DFT results

InGaP2 (space group P3m1) ((0001) biaxial strain, ε = -0.8%) was studied in GLLB-SC, where its theoretical minimum direct band gap equals 1.234 eV. In the lab, unstrained InGaP2 (alloy, F-43m) shows a band gap of 1.9 eV (295 K).

Within WC, delafossite copper(I) chromite (remark: not the ground state) is found to have a volume of 10.7 A^3/atom. In experiments on CuCrO2 (R-3m), the volume is 10.91 Å³/atom (diffraction).

ThZn4C4 (space group I4/m) was studied in r2SCAN, where its formation energy equals 0.66 eV per atom.

Within r2SCAN, CsCl-type YZn is found to have a volume of 22.7 A^3/atom. In the lab, it shows a volume of 22.90 Å³/atom (diffraction).

Within PBEsol, Sc2InN3 (space group P-3m1) is found to have a formation energy of -1.33 eV per atom.

BaSrHf2O6 (space group P4/mmm) (P4/mmm order with 33% unlike pairs) was studied in PBE0@PBE, where its theoretical VBM–CBM gap equals 6.02 eV.

magnesium tin nitride (space group P3m1) was studied in PBE (remark: doubtful), where its Voigt–Reuss–Hill shear modulus equals 56.62 GPa, its Young's modulus (Voigt–Reuss–Hill average) equals 145.7 GPa, its second-order elastic constant C11 equals 204.1 GPa, its second-order elastic constant C12 equals 86.81 GPa, its second-order elastic constant C13 equals 63.07 GPa and its second-order elastic constant C33 equals 194.2 GPa.

Within PBEsol, YCrGe3 (space group P63/mmc) (remark: without LO-TO splitting) is found to have a top zone-centre optical mode of 342 1/cm.